Q: What does PBEsol give for TlGaPAs (R3m)?
A: The energy of formation is -0.05 eV/atom.

Task: estimate the SevenNet-l3i5 (machine-learned potential) result for orthorhombic SbVSe4 (Imma).
Answer: energy of formation -0.39 eV/atom

Task: estimate the SevenNet-0 (machine-learned potential) result for trigonal TiMoN2 (P-3m1).
Answer: energy of formation -1.04 eV/atom

Q: What does PBE give for tetragonal hafnium(IV) oxide (P42/nmc) (remark: doubtful: it includes the strain energy of another functional's geometry)?
A: The energy of formation is -3.48 eV/atom.
Experimentally, HfO2 (phase not stated) has a formation enthalpy of -271.1 kcal/mol (298 K).

Task: estimate the r2SCAN result for monoclinic ordered In0.4Ga0.4Al0.2P (Cm).
Answer: energy of formation -0.49 eV/atom

Q: What does SevenNet-l3i5 (machine-learned potential) give for rhombohedral ordered In0.5Ga0.5Sb0.25P0.75 (R3m)?
A: The energy of formation is -0.24 eV/atom.

Q: What does PBE+D4 give for a two-dimensional structure of Al5In3Ga4Te2Se10 (remark: doubtful: it includes the strain energy of another functional's geometry)?
A: The energy of formation is -0.44 eV/atom.

Task: estimate the PBE result for monoclinic zirconium(IV) oxide (P21/c).
Answer: energy of formation -3.46 eV/atom
In the lab, ZrO2 (P21/c) shows a formation enthalpy of -1101 kJ/mol (at 298.15 K).